Relaxed structures from a DFT study of Gd on Ta's site in SrBi2Ta2O9 (Cmc21)

They can include metastable forms and reference structures, such as a clean host or a free molecule. Learned potentials proposed many of the starting structures, and made any amorphous part.

A periodic cell (Bi36GdO162Sr18Ta35, charge -2), relaxed in r2SCAN with forces of up to 0.11 eV/Å left:
252
Lattice="12.5713 8.3291 0 12.5713 -8.3291 0 0 0 -16.6749" pbc="T T T"
Bi 7.616 4.376 -16.356
Bi 7.551 -1.226 -16.324
Bi 17.644 -1.219 -16.307
Bi 17.61 4.33 -16.317
Bi 5.081 1.597 -16.219
Bi 20.171 1.585 -16.248
O 2.171 0.113 -15.772
O 14.699 -2.617 -15.583
O 14.69 2.884 -15.563
O 10.442 -2.681 -15.531
O 22.914 0.097 -15.548
O 10.435 2.863 -15.522
O 10.879 -5.476 -15.39
O 14.167 -5.346 -15.44
O 10.868 0.065 -15.387
O 14.269 0.092 -15.375
O 10.863 5.619 -15.39
O 14.281 5.625 -15.375
O 6.281 -2.664 -15.119
O 18.927 -2.639 -15.143
O 6.31 0.079 -15.115
O 18.884 0.109 -15.098
O 6.447 2.925 -15.149
O 18.852 2.881 -15.101
O 12.431 -7.275 -14.101
O 12.564 -1.632 -14.093
O 8.628 -0.994 -14.09
O 16.522 -0.995 -14.085
O 21.18 1.833 -14.144
O 4.345 1.869 -14.09
O 12.567 3.917 -14.099
O 8.634 4.579 -14.086
O 16.519 4.555 -14.087
Ta 10.505 -6.952 -13.984
Ta 10.474 -1.38 -14.004
Ta 14.68 -1.379 -14.013
Gd 2.24 1.41 -13.989
Sr 12.572 1.392 -13.974
Ta 10.472 4.179 -14.003
Ta 14.675 4.167 -13.996
Sr 12.55 -4.15 -13.948
Sr 12.601 6.914 -13.941
Bi 17.671 -4.399 -13.576
Bi 7.588 -4.38 -13.505
Bi 5.05 -1.593 -13.52
Bi 20.154 -1.561 -13.513
Bi 7.573 1.184 -13.51
Bi 17.609 1.209 -13.534
O 2.119 -0.379 -12.77
O 14.696 2.618 -12.805
O 10.434 -2.868 -12.748
O 14.668 -2.854 -12.749
O 22.925 -0.098 -12.727
O 10.446 2.691 -12.742
O 10.856 -5.614 -12.593
O 10.878 -0.06 -12.611
O 14.253 -0.075 -12.603
O 10.875 5.489 -12.602
O 14.082 -5.513 -12.476
O 14.263 5.36 -12.531
O 6.306 -2.875 -12.31
O 18.887 -2.833 -12.292
O 6.287 -0.1 -12.316
O 18.878 -0.088 -12.327
O 6.394 2.729 -12.287
O 18.858 2.665 -12.328
O 8.608 -4.575 -11.332
O 16.52 -4.565 -11.346
O 21.194 -1.797 -11.281
O 8.628 0.976 -11.332
O 16.522 0.993 -11.325
O 12.558 1.632 -11.299
O 12.537 7.169 -11.272
Sr 12.551 -6.959 -11.163
Ta 10.474 -4.164 -11.207
Ta 14.684 -4.195 -11.236
O 12.495 -3.85 -11.193
O 3.969 -1.846 -11.222
Sr 12.577 -1.383 -11.188
Ta 10.473 1.373 -11.221
Ta 14.681 1.368 -11.238
Sr 12.541 4.143 -11.165
Ta 10.474 6.922 -11.208
Ta 14.697 6.899 -11.211
Bi 17.631 -1.238 -10.778
Bi 5.074 1.568 -10.752
Bi 7.558 4.349 -10.767
Bi 7.553 -1.232 -10.731
Bi 20.12 1.562 -10.744
Bi 17.596 4.342 -10.74
O 10.337 -2.671 -9.96
O 14.662 -2.652 -9.979
O 2.111 0.092 -9.991
O 23.014 0.085 -9.954
O 10.422 2.86 -9.96
O 14.684 2.874 -10.002
O 10.841 -5.495 -9.814
O 14.282 -5.459 -9.78
O 10.861 0.06 -9.826
O 14.263 0.076 -9.82
O 10.853 5.597 -9.81
O 14.198 5.579 -9.791
O 6.277 0.083 -9.55
O 18.874 0.071 -9.555
O 6.313 -2.708 -9.53
O 18.837 -2.705 -9.538
O 18.848 2.846 -9.534
O 6.315 2.864 -9.539
O 3.959 1.746 -8.562
O 16.511 4.539 -8.552
O 12.569 -7.186 -8.527
O 12.535 -1.639 -8.527
Ta 14.679 -1.39 -8.466
O 8.605 -0.976 -8.521
O 16.517 -1.009 -8.526
Ta 2.11 1.396 -8.456
O 21.183 1.756 -8.513
O 12.547 3.878 -8.495
Ta 14.66 4.173 -8.457
O 8.61 4.555 -8.481
Ta 10.461 -6.932 -8.437
Sr 12.576 -4.16 -8.419
Ta 10.457 -1.382 -8.442
Sr 12.561 1.378 -8.411
Ta 10.453 4.166 -8.429
Sr 12.564 6.948 -8.413
Bi 7.533 -4.35 -7.968
Bi 17.614 -4.34 -7.972
Bi 5.03 -1.571 -7.96
Bi 20.116 -1.58 -7.973
Bi 7.547 1.205 -7.958
Bi 17.606 1.193 -7.978
O 10.435 -2.874 -7.188
O 14.671 -2.886 -7.213
O 2.115 -0.129 -7.235
O 23.029 -0.096 -7.185
O 14.678 2.648 -7.221
O 10.421 2.673 -7.182
O 10.875 -5.621 -7.045
O 14.284 -5.648 -7.03
O 10.857 -0.066 -7.043
O 14.241 -0.081 -7.048
O 10.88 5.487 -7.042
O 14.266 5.463 -7.038
O 6.296 -2.881 -6.77
O 18.839 -2.871 -6.77
O 6.262 -0.095 -6.774
O 18.873 -0.098 -6.772
O 6.301 2.687 -6.766
O 18.834 2.678 -6.764
O 8.622 -4.565 -5.761
O 16.522 -4.537 -5.771
O 12.566 -3.925 -5.755
O 3.95 -1.778 -5.777
O 21.193 -1.771 -5.769
O 8.606 0.987 -5.761
O 16.51 0.986 -5.777
Ta 10.468 -4.182 -5.668
Ta 14.674 -4.181 -5.671
Ta 10.458 1.369 -5.661
Ta 14.664 1.364 -5.691
O 12.551 1.636 -5.749
Ta 10.469 6.924 -5.667
Ta 14.673 6.93 -5.678
O 12.574 7.184 -5.746
Sr 12.577 -6.953 -5.638
Sr 12.562 -1.405 -5.648
Sr 12.568 4.147 -5.646
Bi 7.542 -1.213 -5.183
Bi 17.598 -1.218 -5.187
Bi 5.022 1.561 -5.184
Bi 20.11 1.559 -5.194
Bi 7.539 4.329 -5.188
Bi 17.609 4.33 -5.178
O 2.128 0.135 -4.489
O 14.681 2.874 -4.451
O 10.453 -2.691 -4.418
O 14.677 -2.663 -4.447
O 23.032 0.085 -4.412
O 10.422 2.857 -4.409
O 10.88 -5.494 -4.272
O 14.272 -5.473 -4.267
O 10.871 0.058 -4.273
O 14.245 0.071 -4.275
O 10.872 5.609 -4.275
O 14.271 5.628 -4.27
O 6.303 -2.69 -3.991
O 18.84 -2.691 -3.995
O 6.267 0.097 -4.001
O 18.868 0.092 -3.998
O 6.302 2.863 -4
O 18.847 2.858 -3.99
O 12.584 -7.189 -2.984
O 12.554 -1.635 -2.97
O 8.618 -1.002 -3.023
O 16.514 -1.001 -3.012
O 3.956 1.759 -3.012
O 21.203 1.762 -2.995
O 12.555 3.889 -3.007
O 16.513 4.533 -2.99
O 8.621 4.555 -2.997
Ta 10.482 -6.929 -2.889
Sr 12.582 -4.158 -2.864
Ta 10.465 -1.387 -2.889
Ta 14.668 -1.372 -2.905
Ta 2.107 1.382 -2.897
Sr 12.563 1.386 -2.867
Ta 10.471 4.176 -2.889
Ta 14.665 4.162 -2.907
Sr 12.563 6.945 -2.868
Bi 7.565 -4.356 -2.387
Bi 17.619 -4.343 -2.399
Bi 5.037 -1.569 -2.405
Bi 20.122 -1.549 -2.424
Bi 7.546 1.215 -2.414
Bi 17.614 1.221 -2.396
O 2.126 -0.188 -1.768
O 14.676 -2.876 -1.691
O 14.678 2.658 -1.668
O 10.394 -2.869 -1.649
O 23.047 -0.096 -1.648
O 10.445 2.687 -1.627
O 10.886 -5.624 -1.494
O 14.296 -5.637 -1.494
O 10.864 -0.067 -1.493
O 14.266 -0.073 -1.492
O 14.208 5.439 -1.514
O 10.882 5.478 -1.498
O 6.316 -2.883 -1.206
O 18.852 -2.859 -1.22
O 6.305 -0.126 -1.233
O 18.868 -0.112 -1.226
O 6.352 2.714 -1.232
O 18.848 2.684 -1.21
O 12.538 -3.862 -0.264
O 3.951 -1.845 -0.272
O 21.206 -1.762 -0.283
O 8.634 -4.564 -0.228
O 16.54 -4.513 -0.201
O 8.622 0.992 -0.222
O 16.522 1.013 -0.222
O 12.562 1.629 -0.192
O 12.553 7.183 -0.191
Sr 12.602 -6.947 -0.053
Ta 10.5 -4.176 -0.108
Ta 14.689 -4.157 -0.124
Sr 12.576 -1.379 -0.08
Ta 10.466 1.374 -0.112
Ta 14.678 1.378 -0.115
Sr 12.562 4.15 -0.075
Ta 10.482 6.946 -0.109
Ta 14.679 6.904 -0.146

A periodic cell (Bi36GdO162Sr18Ta35, charge -1, atomic moments summing to 0.9 μB), relaxed in r2SCAN:
252
Lattice="12.5713 8.3291 0 12.5713 -8.3291 0 0 0 -16.6749" pbc="T T T"
Bi 7.631 4.388 -16.365
Bi 7.525 -1.226 -16.326
Bi 17.61 -1.213 -16.323
Bi 5.113 1.63 -16.296
Bi 20.153 1.578 -16.279
Bi 17.601 4.326 -16.329
O 2.197 0.122 -15.801
O 14.696 -2.618 -15.604
O 22.932 0.092 -15.563
O 14.691 2.88 -15.575
O 14.15 -5.353 -15.464
O 10.435 -2.686 -15.549
O 10.433 2.861 -15.542
O 10.876 -5.481 -15.408
O 10.85 0.065 -15.407
O 14.257 0.088 -15.397
O 10.875 5.613 -15.411
O 14.28 5.622 -15.39
O 6.479 2.912 -15.152
O 6.275 -2.677 -15.125
O 18.871 -2.687 -15.123
O 6.287 0.091 -15.113
O 18.885 0.078 -15.112
O 18.84 2.861 -15.109
O 21.174 1.811 -14.154
O 12.445 -7.272 -14.112
O 12.55 -1.624 -14.125
O 8.618 -1.01 -14.098
O 16.519 -1.007 -14.115
O 4.304 2.055 -14.087
O 12.565 3.909 -14.115
O 8.636 4.593 -14.138
O 16.517 4.555 -14.099
Ta 10.497 -6.947 -14.005
Sr 12.547 -4.144 -13.974
Ta 10.479 -1.385 -14.025
Ta 14.673 -1.372 -14.039
Gd 2.217 1.408 -14.013
Sr 12.564 1.391 -13.999
Ta 10.47 4.175 -14.022
Ta 14.668 4.166 -14.012
Sr 12.596 6.913 -13.96
Bi 7.573 -4.39 -13.525
Bi 17.816 -4.409 -13.52
Bi 5.031 -1.622 -13.51
Bi 20.15 -1.532 -13.54
Bi 7.615 1.124 -13.522
Bi 17.612 1.197 -13.535
O 10.449 -2.869 -12.761
O 14.625 -2.838 -12.772
O 2.168 -0.395 -12.806
O 14.7 2.619 -12.814
O 10.434 2.688 -12.757
O 22.934 -0.101 -12.746
O 10.862 -5.611 -12.612
O 10.876 -0.062 -12.632
O 14.251 -0.07 -12.627
O 10.876 5.485 -12.622
O 14.075 -5.518 -12.499
O 14.257 5.359 -12.548
O 6.304 -2.899 -12.319
O 18.894 -2.869 -12.337
O 6.285 -0.112 -12.319
O 18.878 -0.113 -12.335
O 18.857 2.65 -12.335
O 6.453 2.684 -12.274
O 16.544 -4.504 -11.504
O 8.613 -4.574 -11.34
Ta 14.682 -4.188 -11.277
O 21.187 -1.795 -11.331
O 8.637 0.945 -11.34
O 16.521 0.979 -11.332
Ta 14.674 1.367 -11.256
O 12.559 1.63 -11.318
O 12.548 7.173 -11.301
Sr 12.553 -6.956 -11.178
Ta 10.474 -4.168 -11.224
O 12.514 -3.858 -11.198
O 3.972 -1.863 -11.248
Sr 12.58 -1.388 -11.21
Ta 10.477 1.366 -11.238
Sr 12.543 4.14 -11.189
Ta 10.471 6.921 -11.233
Ta 14.698 6.898 -11.233
Bi 7.558 -1.255 -10.737
Bi 17.589 -1.212 -10.735
Bi 5.109 1.533 -10.741
Bi 20.123 1.559 -10.747
Bi 7.606 4.332 -10.688
Bi 17.595 4.329 -10.744
O 10.357 -2.676 -9.976
O 14.688 -2.654 -9.999
O 2.123 0.091 -10.012
O 23.018 0.077 -9.968
O 10.417 2.854 -9.98
O 14.682 2.865 -10.009
O 10.847 -5.499 -9.833
O 14.355 -5.454 -9.805
O 10.874 0.055 -9.841
O 14.259 0.069 -9.842
O 10.852 5.595 -9.836
O 14.206 5.574 -9.809
O 18.842 -2.693 -9.558
O 6.285 0.075 -9.562
O 18.866 0.085 -9.552
O 6.309 -2.713 -9.537
O 18.853 2.846 -9.54
O 6.324 2.864 -9.536
O 12.585 -7.172 -8.557
O 16.519 -1 -8.567
O 3.985 1.719 -8.559
O 16.514 4.531 -8.556
Ta 10.466 -6.932 -8.453
O 12.552 -1.647 -8.544
Ta 10.465 -1.386 -8.459
Ta 14.671 -1.393 -8.483
O 8.611 -0.99 -8.541
Ta 2.129 1.391 -8.471
O 21.189 1.753 -8.533
O 12.54 3.877 -8.52
Ta 14.664 4.173 -8.473
O 8.614 4.543 -8.539
Sr 12.594 -4.171 -8.445
Sr 12.57 1.374 -8.428
Ta 10.475 4.161 -8.446
Sr 12.566 6.952 -8.435
Bi 17.612 -4.35 -7.953
Bi 7.539 -4.347 -7.975
Bi 5.021 -1.578 -7.965
Bi 20.105 -1.557 -7.968
Bi 17.601 1.218 -7.975
Bi 7.559 1.193 -7.944
O 2.117 -0.134 -7.253
O 10.448 -2.875 -7.205
O 14.686 -2.885 -7.229
O 23.044 -0.094 -7.202
O 10.42 2.674 -7.198
O 14.669 2.654 -7.229
O 10.882 -5.622 -7.065
O 14.299 -5.647 -7.053
O 10.863 -0.068 -7.065
O 14.252 -0.08 -7.067
O 10.871 5.484 -7.064
O 14.257 5.461 -7.058
O 6.296 -2.883 -6.777
O 18.838 -2.871 -6.781
O 6.262 -0.106 -6.781
O 18.865 -0.093 -6.78
O 6.309 2.681 -6.762
O 18.838 2.681 -6.772
O 8.627 -4.565 -5.78
O 16.529 -4.535 -5.78
O 12.574 -3.93 -5.772
O 3.947 -1.788 -5.796
O 21.191 -1.765 -5.79
O 8.61 0.983 -5.786
O 16.512 0.993 -5.786
O 12.55 1.631 -5.764
O 12.572 7.18 -5.762
Sr 12.583 -6.952 -5.658
Ta 10.474 -4.185 -5.686
Ta 14.674 -4.181 -5.686
Sr 12.564 -1.407 -5.663
Ta 10.464 1.366 -5.677
Ta 14.663 1.365 -5.704
Sr 12.569 4.145 -5.657
Ta 10.47 6.925 -5.683
Ta 14.669 6.927 -5.695
Bi 7.535 -1.23 -5.196
Bi 17.589 -1.211 -5.192
Bi 5.022 1.557 -5.187
Bi 20.116 1.561 -5.195
Bi 7.542 4.333 -5.189
Bi 17.602 4.325 -5.19
O 14.68 -2.667 -4.462
O 2.129 0.13 -4.507
O 14.678 2.866 -4.459
O 10.451 -2.693 -4.436
O 23.029 0.081 -4.428
O 10.421 2.852 -4.425
O 10.882 -5.497 -4.291
O 14.276 -5.481 -4.288
O 10.866 0.053 -4.291
O 14.244 0.066 -4.296
O 10.87 5.605 -4.296
O 14.271 5.621 -4.289
O 6.298 -2.697 -4.003
O 18.838 -2.685 -4.003
O 6.268 0.09 -4.013
O 18.867 0.091 -4.004
O 6.303 2.864 -4.002
O 18.844 2.857 -3.999
O 12.579 -7.194 -3
O 12.552 -1.636 -2.986
O 8.612 -0.998 -3.026
O 16.512 -1 -3.025
O 3.955 1.762 -3.013
O 21.2 1.764 -3.013
O 12.553 3.89 -3.016
O 16.511 4.538 -3.003
O 8.618 4.555 -3.013
Ta 10.48 -6.931 -2.907
Sr 12.58 -4.159 -2.884
Ta 10.462 -1.389 -2.907
Ta 14.663 -1.371 -2.92
Ta 2.105 1.378 -2.911
Sr 12.561 1.385 -2.884
Ta 10.469 4.174 -2.906
Ta 14.662 4.163 -2.921
Sr 12.564 6.94 -2.885
Bi 7.559 -4.35 -2.401
Bi 17.61 -4.332 -2.417
Bi 5.018 -1.578 -2.413
Bi 20.112 -1.543 -2.433
Bi 7.547 1.198 -2.437
Bi 17.605 1.222 -2.414
O 2.128 -0.198 -1.789
O 10.39 -2.871 -1.666
O 14.677 -2.875 -1.709
O 23.037 -0.098 -1.663
O 14.684 2.656 -1.68
O 10.441 2.687 -1.646
O 10.882 -5.625 -1.514
O 14.286 -5.64 -1.517
O 10.858 -0.066 -1.515
O 14.263 -0.072 -1.512
O 14.208 5.435 -1.531
O 10.87 5.48 -1.515
O 6.311 -2.876 -1.218
O 18.849 -2.855 -1.227
O 6.272 -0.099 -1.231
O 18.86 -0.103 -1.234
O 6.34 2.71 -1.24
O 18.841 2.686 -1.222
O 12.534 -3.86 -0.287
O 3.95 -1.861 -0.294
O 21.196 -1.761 -0.257
O 8.627 -4.572 -0.242
O 16.533 -4.53 -0.231
O 8.613 0.994 -0.24
O 16.515 0.989 -0.225
O 12.56 1.628 -0.21
Ta 14.679 6.902 -0.159
O 12.561 7.183 -0.209
Sr 12.593 -6.949 -0.075
Ta 10.49 -4.18 -0.129
Ta 14.677 -4.16 -0.141
Sr 12.567 -1.376 -0.107
Ta 10.457 1.372 -0.131
Ta 14.669 1.38 -0.133
Sr 12.56 4.147 -0.095
Ta 10.483 6.943 -0.124

A periodic cell (Bi16GdO72Sr8Ta15), relaxed in r2SCAN with forces of up to 0.28 eV/Å left:
112
Lattice="0 0 -11.1166 0 11.1055 -5.5583 12.5713 -2.7764 0" pbc="T T T"
O 10.366 8.443 -15.583
O 1.683 8.412 -15.397
O 6.256 8.422 -15.071
O 12.514 3.899 -14.131
O 8.604 4.599 -14.067
O 3.939 7.334 -14.098
Ta 10.475 4.164 -14.001
Ta 2.083 6.942 -14.032
Sr 0.022 9.703 -13.961
Bi 5.063 3.996 -13.465
Bi 7.536 6.793 -13.481
Bi 5.002 9.505 -13.483
O 2.091 5.398 -12.866
O 10.36 2.657 -12.805
O 10.362 8.196 -12.782
O 1.724 2.672 -12.634
O 10.848 5.478 -12.603
O 1.654 8.152 -12.577
O 6.376 2.708 -12.283
O 6.283 5.465 -12.287
O 6.266 8.22 -12.291
O 8.621 0.945 -11.357
O 12.506 1.691 -11.405
O 3.961 3.79 -11.376
Ta 2.106 4.168 -11.264
O 8.589 6.583 -11.274
O 12.555 7.205 -11.332
Ta 2.098 9.7 -11.255
Sr 0.028 1.388 -11.19
Ta 10.488 1.38 -11.231
Sr 12.537 4.164 -11.194
Ta 10.461 6.941 -11.23
O 3.947 9.197 -11.228
Bi 7.627 4.365 -10.754
Bi 7.54 -1.24 -10.685
Bi 5.131 1.624 -10.736
Bi 4.933 7.14 -10.705
O 2.205 0.134 -10.238
O 2.128 5.705 -10.065
O 10.364 2.879 -10.011
O 10.456 8.44 -10
O 1.538 2.973 -9.934
O 10.85 0.075 -9.834
O 10.836 5.624 -9.841
O 1.609 8.387 -9.829
O 6.255 0.079 -9.5
O 6.554 2.826 -9.523
O 6.303 8.332 -9.524
O 6.115 5.448 -9.431
O 4.187 2.446 -8.638
O 12.493 3.893 -8.595
O 8.604 4.601 -8.557
O 12.456 -1.712 -8.537
O 8.593 -1.029 -8.545
Gd 2.217 1.448 -8.459
Ta 2.044 6.974 -8.493
O 3.907 7.325 -8.539
Ta 10.511 -1.402 -8.441
Sr 12.535 1.399 -8.412
Ta 10.461 4.179 -8.447
Sr 12.549 6.971 -8.44
Bi 7.686 1.049 -7.933
Bi 5.424 3.915 -7.935
Bi 7.598 6.8 -7.922
Bi 5.011 9.493 -7.917
O 2.259 -0.395 -7.285
O 10.472 8.203 -7.251
O 10.399 2.652 -7.223
O 1.941 5.5 -7.238
O 10.863 5.466 -7.055
O 1.606 8.25 -7.098
O 10.848 -0.068 -7.049
O 1.494 2.825 -6.939
O 6.313 5.432 -6.758
O 6.271 -0.121 -6.729
O 6.492 2.636 -6.689
O 6.307 8.189 -6.74
O 4.004 3.971 -6.167
Ta 2.125 4.177 -5.755
O 8.611 6.572 -5.843
O 12.545 7.194 -5.755
O 3.938 9.222 -5.828
O 8.624 0.904 -5.746
Ta 10.466 1.393 -5.653
Ta 10.483 6.946 -5.671
Ta 2.094 9.695 -5.719
Sr 12.563 -1.369 -5.612
O 12.507 1.684 -5.616
Sr 0.002 6.941 -5.65
Bi 7.549 -1.288 -5.171
Bi 5.141 1.483 -5.103
Bi 4.989 7.106 -5.135
Bi 7.649 4.324 -5.026
O 2.138 0.137 -4.515
O 10.293 2.917 -4.452
O 2.132 5.699 -4.482
O 10.838 0.072 -4.256
O 1.882 2.899 -4.281
O 10.833 5.632 -4.282
O 6.285 0.029 -3.979
O 6.287 5.649 -3.965
O 6.351 2.855 -3.948
O 8.609 -1.047 -2.961
O 0.024 1.179 -3.024
O 4.019 1.699 -2.963
Ta 10.479 -1.37 -2.888
Ta 2.151 1.388 -2.917
Sr 0.046 4.136 -2.897
Bi 7.601 1.14 -2.333
O 2.127 -0.189 -1.789
O 10.874 -0.089 -1.496
O 6.25 -0.103 -1.173

A periodic cell (Bi16GdO72Sr8Ta15), relaxed in HSE06:
112
Lattice="0 0 -11.1166 0 11.1055 -5.5583 12.5713 -2.7764 0" pbc="T T T"
O 10.381 8.428 -15.547
O 1.656 8.413 -15.391
O 6.246 8.537 -15.109
O 12.505 3.93 -14.108
O 8.637 4.623 -14.137
O 3.914 7.338 -14.133
Ta 10.509 4.18 -13.982
Ta 2.071 6.958 -14.022
Sr 0.037 9.731 -13.939
Bi 5.047 4.049 -13.481
Bi 7.583 6.784 -13.451
Bi 5.013 9.524 -13.443
O 2.073 5.427 -12.852
O 10.423 2.686 -12.778
O 10.397 8.231 -12.754
O 1.689 2.668 -12.597
O 10.853 5.495 -12.603
O 1.647 8.161 -12.566
O 6.279 2.611 -12.426
O 6.356 5.409 -12.361
O 6.227 8.16 -12.341
O 8.678 0.956 -11.397
O 12.555 1.675 -11.371
O 3.944 3.852 -11.446
Ta 2.097 4.192 -11.256
O 8.631 6.568 -11.312
O 12.533 7.187 -11.278
O 3.933 9.247 -11.295
Ta 10.518 1.375 -11.219
Sr 12.552 4.163 -11.168
Ta 10.493 6.946 -11.196
Ta 2.083 9.694 -11.221
Sr 0.066 1.398 -11.121
Bi 5.202 1.582 -10.861
Bi 7.613 -1.19 -10.708
Bi 7.669 4.42 -10.735
Bi 4.982 7.193 -10.723
O 2.148 0.08 -10.152
O 10.432 2.859 -9.996
O 2.12 5.696 -10.035
O 10.441 8.428 -9.964
O 1.705 2.972 -9.876
O 10.903 0.078 -9.84
O 10.863 5.609 -9.837
O 1.638 8.374 -9.802
O 6.235 3.077 -9.722
O 6.414 0.218 -9.639
O 6.333 5.698 -9.569
O 6.241 8.46 -9.575
O 8.648 -0.892 -8.601
O 8.653 4.573 -8.612
O 12.476 -1.659 -8.524
O 12.532 3.863 -8.54
O 3.922 7.287 -8.536
Ta 10.562 -1.389 -8.419
Gd 2.381 1.439 -8.392
Sr 0.021 4.141 -8.368
Ta 10.488 4.154 -8.429
Ta 2.067 6.946 -8.448
Sr 12.552 6.931 -8.414
Bi 5.103 4.312 -8.263
O 4.544 1.756 -7.969
Bi 7.676 1.017 -7.946
Bi 7.642 6.754 -7.877
Bi 5.045 9.482 -7.923
O 5.655 2.346 -7.288
O 2.088 -0.358 -7.218
O 10.387 2.661 -7.212
O 2.083 5.46 -7.197
O 10.435 8.211 -7.219
O 10.869 5.464 -7.058
O 1.627 8.233 -7.074
O 10.843 -0.068 -7.037
O 1.561 2.813 -6.91
O 6.386 5.307 -6.886
O 6.399 -0.251 -6.824
O 6.294 8.165 -6.785
O 8.61 0.96 -5.777
O 8.647 6.523 -5.807
O 12.534 7.203 -5.769
O 3.924 9.25 -5.804
O 12.451 1.692 -5.672
Ta 10.516 6.951 -5.65
Ta 2.095 9.693 -5.692
Sr 12.565 -1.371 -5.618
Ta 10.475 1.404 -5.633
O 3.919 3.782 -5.587
Ta 2.122 4.142 -5.645
Sr 12.568 4.158 -5.631
Bi 7.547 -1.189 -5.125
Bi 5.022 7.187 -5.108
Bi 4.9 1.622 -4.992
Bi 7.658 4.423 -5.029
O 2.125 0.112 -4.469
O 10.329 2.897 -4.417
O 2.013 5.699 -4.436
O 10.832 0.06 -4.252
O 10.871 5.632 -4.281
O 1.644 2.863 -4.223
O 6.292 2.919 -4.081
O 6.288 0.106 -3.974
O 6.364 5.748 -4.006
O 0.001 1.11 -2.99
O 3.907 1.78 -3.022
Ta 10.477 -1.372 -2.859
O 8.633 -0.997 -2.912
Ta 2.031 1.39 -2.882
Sr 0.002 4.184 -2.868
Bi 7.605 1.14 -2.41
O 2.106 -0.161 -1.731
O 10.93 -0.091 -1.491
O 6.291 -0.096 -1.202

A periodic cell (Bi16GdO72Sr8Ta15, charge -1, net moment 1 μB), relaxed in HSE06 with forces of up to 0.15 eV/Å left:
112
Lattice="0 0 -11.1166 0 11.1055 -5.5583 12.5713 -2.7764 0" pbc="T T T"
O 10.365 8.434 -15.577
O 1.671 8.416 -15.399
O 6.223 8.48 -15.096
O 12.512 3.912 -14.129
O 8.63 4.606 -14.102
O 3.906 7.341 -14.106
Ta 10.48 4.168 -13.999
Ta 2.072 6.945 -14.026
Sr 0.011 9.694 -13.95
Bi 7.547 6.771 -13.458
Bi 5.067 3.988 -13.433
Bi 5.006 9.492 -13.418
O 2.08 5.403 -12.862
O 10.387 2.676 -12.795
O 10.385 8.217 -12.771
O 1.711 2.668 -12.627
O 10.857 5.483 -12.611
O 1.639 8.138 -12.571
O 6.317 2.657 -12.324
O 6.33 5.423 -12.336
O 6.248 8.177 -12.315
O 8.652 0.963 -11.368
O 12.513 1.689 -11.412
O 3.938 3.811 -11.342
Ta 2.095 4.174 -11.261
O 8.63 6.598 -11.319
O 12.543 7.196 -11.327
O 3.931 9.229 -11.265
Sr 0.024 1.385 -11.182
Ta 10.507 1.386 -11.223
Sr 12.538 4.161 -11.187
Ta 10.488 6.946 -11.223
Ta 2.094 9.69 -11.243
Bi 7.642 4.416 -10.692
Bi 5.002 7.124 -10.654
Bi 7.559 -1.205 -10.636
Bi 5.128 1.641 -10.648
O 2.181 0.12 -10.248
O 2.09 5.697 -10.057
O 10.407 2.87 -10.001
O 10.47 8.43 -9.989
O 1.556 2.981 -9.926
O 10.873 0.08 -9.843
O 10.855 5.618 -9.846
O 1.605 8.381 -9.824
O 6.449 2.957 -9.569
O 6.322 0.145 -9.543
O 6.315 5.659 -9.526
O 6.269 8.44 -9.54
O 12.441 -1.724 -8.564
O 8.622 -0.987 -8.568
O 12.51 3.88 -8.577
O 8.65 4.599 -8.564
O 3.893 7.32 -8.562
O 4.287 2.114 -8.529
Ta 2.053 6.959 -8.483
Ta 10.517 -1.397 -8.432
Gd 2.202 1.42 -8.442
Sr 12.547 1.4 -8.399
Ta 10.486 4.175 -8.435
Sr 12.551 6.963 -8.434
Bi 7.646 1.099 -7.868
Bi 5.259 3.895 -7.891
Bi 7.571 6.782 -7.919
Bi 5.024 9.516 -7.878
O 2.173 -0.421 -7.275
O 10.408 2.662 -7.219
O 2.008 5.482 -7.23
O 10.474 8.216 -7.237
O 10.868 -0.069 -7.053
O 10.883 5.47 -7.061
O 1.601 8.236 -7.1
O 1.481 2.828 -6.926
O 6.31 -0.156 -6.756
O 6.337 5.416 -6.777
O 6.257 8.158 -6.771
O 6.432 2.646 -6.693
O 3.943 3.847 -5.951
O 8.649 0.928 -5.776
O 8.643 6.555 -5.834
O 12.544 7.196 -5.768
O 3.91 9.241 -5.845
O 12.487 1.707 -5.652
Ta 2.098 4.159 -5.712
Ta 10.485 6.948 -5.663
Ta 2.075 9.693 -5.72
Sr 12.553 -1.382 -5.6
Ta 10.489 1.4 -5.648
Sr -0.001 6.947 -5.636
Bi 7.556 -1.227 -5.118
Bi 5.117 1.551 -5.089
Bi 7.606 4.353 -5.051
Bi 5.012 7.134 -5.122
O 2.105 0.126 -4.513
O 2.075 5.689 -4.463
O 10.327 2.9 -4.438
O 10.858 0.071 -4.266
O 1.755 2.884 -4.262
O 10.858 5.632 -4.287
O 6.327 0.121 -4.004
O 6.294 2.927 -3.97
O 6.322 5.705 -3.995
O 8.644 -1.03 -2.991
O 0.007 1.159 -3.013
O 3.957 1.724 -3.016
Ta 10.492 -1.372 -2.879
Ta 2.112 1.386 -2.913
Sr 0.025 4.161 -2.882
Bi 7.59 1.168 -2.293
O 2.103 -0.184 -1.791
O 10.888 -0.084 -1.501
O 6.311 -0.149 -1.211
